Calculated properties

## tetragonal HfO2, shear strain of +1.8% between the [001] and [110] directions
r²SCAN results
remark: without LO-TO splitting
highest optical phonon frequency at Γ: 676 1/cm
expt.: unstrained HfO2 (P21/c): highest zone-centre phonon = 773 cm⁻¹ (Raman scattering)

## Sn3Ge4C in P3m1, at a pressure of 6 GPa
BEEF-vdW results
volume: 23.2 Å³ per atom

## AlB3Sb4 in R3m
r²SCAN results
lowest optical phonon frequency at Γ (imaginary shown as negative): 52.01 1/cm

## Zr3IrNi2Zn3 in P-62m
MACE-MPA-0 (machine-learned potential) results
remark: without LO-TO splitting
highest optical phonon frequency at Γ: 203 1/cm

## In4Al2NAs5 in Pm, with the lattice vectors of In4Al2NP5
MACE-MPA-0 (machine-learned potential) results
lowest optical phonon frequency at Γ (imaginary shown as negative): 40.10 1/cm

## ScB2 in P6/mmm, with the lattice vectors of AlB2
r²SCAN results
calculated Eg: 0.00 eV
expt.: unstrained ScB2 (phase not stated): band gap = 0 eV (metallic, no gap)

## BaMg2PAs in P3m1
DFT-LDA results
calculated direct band gap: 1.601 eV

## BaPd2Zn in R-3m
SevenNet-l3i5 (machine-learned potential) results
remark: without LO-TO splitting
highest optical phonon frequency at Γ: 190 1/cm

## MgIn2SeS2Te in P1
TASK results
calculated Eg: 2.66 eV

## TaNbMn in Imma
GGA-PBEsol results
unit cell dimension a: 5.128 angstrom
b: 5.257 angstrom
unit cell dimension c: 6.898 angstrom
ρ: 11.74 g/cm3
⟨dNN⟩: 2.624 angstrom

## Sr2ZrTiO6 in C2/m
GGA-PBEsol results
volume: 12.7 Å³ per atom

## Rb4AlGa3Si2Ge2 in Imm2, uniaxially strained by +1.6% along [001]
r²SCAN results
calculated direct band gap: 0.302 eV

## TiNbMoIr in F-43m
BEEF-vdW results
volume: 16.0 Å³ per atom

## La3BiO3 in C2/m
r²SCAN results
E_f: -3.03 eV per atom

## HfSnO in P3m1
r²SCAN+rVV10 results
DOS within ~0.2 eV of EF: 0.260 states/eV per atom
average Fermi velocity: 7.968 10⁵ m/s

## AlB2PAs2 in Imm2
GGA-PBEsol results
lowest optical phonon frequency at Γ (imaginary shown as negative): 141.1 1/cm

## MoGeC2 in P3m1
GGA-PBEsol results
elastic modulus C33: 413.4 GPa
elastic modulus C44: 60.97 GPa
isotropic Poisson ratio (VRH): 0.324
vL (polycrystal): 6.949 km s⁻¹
isotropic aggregate VS: 3.546 km s⁻¹
θD from the mean sound velocity: 513.8 K

## ZnGe in C2/m
GGA-PBEsol results
⟨d⟩ from the Zn site to its 7 NNs: 2.638 angstrom

## BaSn2S3 in I4/mmm
HSE results
E_f: -0.95 eV per atom

## Mo3Ru in P2/m
optB88-vdW results
DOS within ~0.2 eV of EF: 0.991 states/eV per atom
average Fermi velocity: 4.337 10⁵ m/s

## NaInSe2 in P-3m1, -1% biaxial strain parallel to (0001)
r²SCAN results
volume: 23.8 Å³ per atom
expt.: unstrained NaInSe2 (R-3m): volume = 23.79 Å³/atom (diffraction)

## TaW3B4 in Pmm2
r²SCAN results
E_f: -0.50 eV per atom

## Cs2Ag2TiS4 in C222
GGA-PBEsol results
harmonic average of the effective mass of holes over crystal directions: 0.819 m_0
GH: 16.23 GPa
E_VRH: 40.90 GPa
isotropic Poisson ratio (VRH): 0.260
vL (polycrystal): 3.322 km s⁻¹

## Ba2CaS3 in P-3m1
SCAN+rVV10 results
E_f: -2.45 eV per atom